First-principles data

inverse spinel MgIn₂S₄ in No. 74 by RPBE => lattice parameter a 7.797 Å, unit cell dimension b 7.733 Å, c-axis length 10.929 Å
rock-salt TaC by PBE0 => polycrystalline shear modulus G 248 GPa, polycrystalline elastic modulus E 603 GPa, isotropic Poisson's ratio 0.217, C11 818 GPa, C12 124 GPa, C13 124 GPa [lab value: shear modulus 221 GPa, Young's modulus 560 GPa, Poisson's ratio 0.24 (298 K), C11 595 GPa (B1, single crystal, ultrasonics), C12 150 GPa (B1, single crystal, neutron data)]
rutile ZnF₂ in No. 136 by PBE+D3 => lattice parameter a 4.759 Å, c-axis length 3.170 Å [lab value: a = 4.7, c = 3.13 Å (rutile)]
KVO3 in Pbcm by revPBE => volume 18.3 Å³ per atom [lab value: volume 15.87 Å³/atom (diffraction)]
trigonal lithium zirconium fluoride Li₂ZrF₆ in No. 162 by r2SCAN0 (remark: without LO-TO splitting) => maximum zone-center phonon frequency (no LO-TO splitting) 594 cm-1
monoclinic CuO in C2/c by r2SCAN+U => volume 10.6 Å³ per atom [lab value: volume 10.11 Å³/atom (diffraction)]
orthorhombic CuSe₃Br in No. 53 by PBE0 => incompressibility 18 GPa
orthorhombic osmium silicide Os₂Si₃ in No. 60 by r2SCAN+rVV10, corrected for spin-orbit coupling => theoretical direct band gap 0.86 eV [lab value: band gap 2.3 eV (direct, approximate)]
cervantite (SbO₂) by r2SCAN0 => formation enthalpy -1.48 eV/atom [lab value: formation enthalpy -907.5 kJ/mol for Sb2O4 (cervantite, 298.15 K)]
seligmannite PbCuAsS₃ by DFT-r2SCAN => lattice parameter a 7.615 Å, unit cell dimension b 8.148 Å, c-axis length 8.954 Å [lab value: a = 7.636, b = 8.081, c = 8.747 Å (diffraction, on the paper's own axes)]
cubic dysprosium gallium oxide Dy₃Ga₅O₁₂ in No. 230 by revPBE => volume 12.2 Å³ per atom [lab value: volume 11.65 Å³/atom (300 K, diffraction)]
Y₃Ga₅O₁₂ garnet by DFT-r2SCAN => cohesive energy per atom 5.82 eV/atom
monoclinic aluminum bromide AlBr₃ in No. 14 by HSE06+D3 => lattice parameter a 7.395 Å, unit cell dimension b 6.876 Å, c-axis length 9.997 Å, lattice parameter β 96.56 degrees
hexagonal gadolinium silver germanide GdAgGe in No. 189 by DFT-PBE => volume 21.5 Å³ per atom [lab value: volume 20.92 Å³/atom (diffraction)]
rock-salt GdN by r2SCAN+rVV10 => magnetization M 3.50 μB per atom [lab value: saturation moment per atom 3.3 μB (0 K)]
hcp Hf in No. 194 by AM05 => volume 21.6 Å³ per atom [lab value: volume 22.38 Å³/atom (diffraction)]